Within HSE06, Mg₂CuLi₃Se₄ [No. 121] is found to have a V/N of 20.7 Å3/atom.

Within r²SCAN+U+rVV10, crednerite MnCuO₂ is found to have a V/N of 11.4 Å3/atom. When MnCuO2 (C2/m) is measured, the volume is 11.38 Å³/atom (diffraction).

Within r²SCAN+rVV10, NbWO5Cl [P21] is found to have a V/N of 16.0 Å3/atom.

AlMgPS [No. 26] was studied in r2SCAN, where its V/N equals 21.6 Å3/atom.

Within PBE, SmSiO₂N [No. 123] is found to have a V/N of 10.0 Å3/atom.

RbCs₄Br₅ [No. 166] was studied in r²SCAN+rVV10, where its V/N equals 37.8 Å3/atom.

OsLaSi [No. 129] was studied in r2SCAN, where its V/N equals 21.8 Å3/atom.

Within r²SCAN+rVV10, LaI2 [P63/mmc] is found to have a V/N of 40.5 Å3/atom. As measured, LaI2 (I4/mmm) has a volume of 35.81 Å³/atom (diffraction).

AcCrO3 [Pm-3m] was studied in r²SCAN+U, where its V/N equals 12.2 Å3/atom.

IrVSb [No. 216] was studied in r2SCAN, where its V/N equals 18.8 Å3/atom.

Nb₂NaKO₄ [No. 166] was studied in r²SCAN+rVV10, where its V/N equals 11.7 Å3/atom.

Gd6PdGa3 [Cm] was studied in r2SCAN, where its V/N equals 26.2 Å3/atom.

Al₅Ni₇Ti₃ [No. 160] was studied in PBE, where its V/N equals 13.3 Å3/atom.

BaHgPb [P3m1] was studied in r2SCAN, where its V/N equals 36.2 Å3/atom.

Within r²SCAN+U, Co2Fe3AlO8 [R3m] is found to have a V/N of 10.4 Å3/atom.

Cu₃KO₄ [No. 123] was studied in HSE06, where its V/N equals 15.1 Å3/atom.

Within HSE06, NiCdF₅ [No. 15] is found to have a V/N of 13.2 Å3/atom.

LaTlSe₂ [No. 166] was studied in HSE06, where its V/N equals 32.8 Å3/atom.

Within HSEsol, Ca₄AsBr₅ [No. 12] is found to have a V/N of 30.7 Å3/atom.

LiCo5O6 [C2/m] was studied in r²SCAN+U, where its V/N equals 9.4 Å3/atom.

La₃P₂S [No. 139] was studied in r2SCAN, where its V/N equals 27.1 Å3/atom.

Within PBE, Rh₆Os₃Hf₇Mg₂ [No. 164] is found to have a V/N of 17.0 Å3/atom.

Within PBE, Sc₂Te [No. 164] is found to have a V/N of 26.3 Å3/atom.

Within r²SCAN+rVV10, MnLi₂F₅ [No. 15] is found to have a V/N of 10.3 Å3/atom. In the lab, MnLi2F5 (C2/c) shows a volume of 10.62 Å³/atom (diffraction).